Computed values

Ga in Cmce was studied in LDA, where its atomic volume equals 18.7 Å³/atom. Experimentally, Ga (Cmce) has a volume of 19.59 Å³/atom (diffraction).
ordered GaAs0.5P0.5 in Cm, No. 8 (+1% [001] uniaxial strain) was studied in PBEsol, where its calculated minimum direct band gap equals 0.994 eV. Measurements on GaAs0.5P0.5 (alloy, F-43m) find a smallest direct gap of 2.04 eV (polycrystal, 1e+17 carriers per cm³, 300 K, electroreflectance).
Within r2SCAN, cubic BaTiO3 is found to have a calculated electronic band gap of 2.09 eV. When BaTiO3 (Pm-3m) is measured, the band gap is 3.41 eV (thermal gap from high-temperature equilibrium conductivity (above 600 C), conductivity minimum vs PO2).
TaMo3S8 in Imm2, No. 44 (-0.5% [001] uniaxial strain) was studied in PBE+D3(BJ), where its lattice constant a equals 3.195 angstrom, its lattice constant b equals 23.91 angstrom, its cell length c equals 5.502 angstrom, its mass per unit volume equals 5.732 g/cc, its mean nearest-neighbor separation equals 2.407 angstrom and its shortest S–neighbor distance in the first coordination shell equals 2.403 angstrom.
Within PBE, ordered ZnZr0.5Ti0.5O3 in R3, No. 146 is found to have an atomic volume of 11.4 Å³/atom.
Ni3AlC in Pm-3m, No. 221 was studied in PBEsol (remark: doubtful: the average over energy may be far from the value at the Fermi level itself, and can even change the other way), where its D(E) averaged from about 0.2 eV below to about 0.2 eV above E_F equals 0.406 states/eV per atom.
Within MACE-MPA-0 (machine-learned potential), CoAgSi2 in Pmc2_1, No. 26 (biaxially strained by -2% in the (100) plane) (remark: doubtful: it relaxed to a cell whose proportions differ from the given one's by over 8%) is found to have an atomic volume of 13.9 Å³/atom.
ordered Cd0.5Zn0.5Ge2O5 in Amm2, No. 38 (biaxially strained by -0.8% in the (001) plane) was studied in PBEsol, where its d_max from Zn to its first coordination shell equals 2.289 angstrom and its strain along the (001) plane normal equals 0.950 %.
Within GFN1-xTB (tight binding), SnGeC14 in P-4m2 (-1% biaxial strain in the (001) plane) is found to have an energy difference ΔE with respect to the unstrained lattice of 3.073 meV atom⁻¹ and an average in-plane stress (σ_xx + σ_yy)/2 (tensile > 0) of -6.797 GPa.
Within PBE, TaVCo2 in P4/mmm, No. 123 (constrained to the TaVRu2 lattice) is found to have a D(E) averaged from about 0.2 eV below to about 0.2 eV above E_F of 0.901 states/eV per atom, an average Fermi velocity of 2.661 10⁵ m/s, a spin polarisation of the electronic states near the Fermi level of 45.18 % and a highest spin moment of any atom of 0.615 μ_B.
Within PBE, K2GeAs2 in Ibam, No. 72 is found to have a directionally averaged hole effective mass (harmonic mean) of 0.973 m_0.
SnCdSe2 in P3m1, No. 156 was studied in HSE06, where its calculated minimum direct band gap equals 1.946 eV.
Within LDA, K2NiAs2 in Cmcm (+2.4% biaxial strain in the (100) plane) is found to have an atomic volume of 25.1 Å³/atom. When unstrained K2NiAs2 (Cmcm) is measured, the volume is 26.32 Å³/atom (diffraction).
Within PBE, K2NaScF6 in P4/mmm, No. 123 (biaxially strained by +1.6% in the (110) plane) is found to have a strain along the (110) plane normal of -0.801 %.
LiNbO2S in Cc, No. 9 (biaxially strained by +2.25% in the (001) plane) was studied in PBEsol, where its energy difference ΔE with respect to the unstrained lattice equals 5.467 meV atom⁻¹ and its average in-plane stress (σ_xx + σ_yy)/2 (tensile > 0) equals 3.023 GPa.
CoFe in P-6m2 (+4.5% shear strain between [0001] and [11-20]) was studied in PBEsol (remark: not the ground state), where its D(E) averaged from about 0.2 eV below to about 0.2 eV above E_F equals 1.548 states/eV per atom, its spin polarisation of the electronic states near the Fermi level equals -63.12 % and its highest spin moment of any atom equals 2.437 μ_B. In experiments on unstrained CoFe (Pm-3m), the ordered moment is 2.9 μB (for Fe).